{"formula": "willemite-II Si3N4", "sg": "I-43d", "case": "at 1.5 GPa", "xc": "DFT (PBE)", "enthalpy with the P31c phase taken as zero [meV atom⁻¹]": 90.69}
{"formula": "C₄Si₃Sn", "sg": "#215", "case": "-3.6% uniaxial strain along [111], other dimensions held", "xc": "DFT (r2SCAN)", "lowest q = 0 optical phonon frequency ν_opt (minus sign if imaginary) [1/cm]": 229.1, "⟨ε∞⟩": 7.280, "n_avg (long-wavelength limit, mean over directions)": 2.698}
{"formula": "MoSeTe", "case": "isolated sheet", "xc": "DFT (r2SCAN)", "computed bandgap [eV]": 0.19}
{"formula": "Ti2Nb3CN4", "sg": "Immm", "case": "+1.2% biaxial strain in the (010) plane", "xc": "DFT (PBEsol)", "lattice parameter along the a axis [Å]": 3.085, "length of lattice vector b [Å]": 4.300, "unit-cell edge length c [Å]": 15.59, "density [g/cm^3]": 7.109, "average nearest-neighbor distance [Å]": 2.150, "shortest N nearest-neighbour distance [Å]": 2.152}
{"formula": "MnNi", "sg": "#166", "xc": "DFT-LDA", "remark": "doubtful", "DOS near EF (about ±0.2 eV) [states/eV per atom]": 1.646, "mean carrier speed at the Fermi energy [10⁵ m/s]": 2.829}
{"formula": "MnFeNi2", "sg": "Pmmm", "case": "-3.6% uniaxial strain along [001]", "xc": "PET-OMat-S (machine-learned potential)", "volume per atom [Å³ per atom]": 11.4}
{"formula": "half-Heusler PtSnTi", "xc": "rSCAN", "computed bandgap [eV]": 0.95}
{"formula": "FePt (iron platinum)", "sg": "#221", "xc": "SCAN", "remark": "not the ground state", "DOS near EF (about ±0.2 eV) [states/eV per atom]": 1.090, "mean carrier speed at the Fermi energy [10⁵ m/s]": 3.810, "spin polarization ratio near the Fermi energy [%]": -70.57, "largest atomic spin magnetic moment [Bohr magnetons]": 3.275, "experiment": "FePt (P4/mmm): ordered moment 2.8 μB (for Fe)"}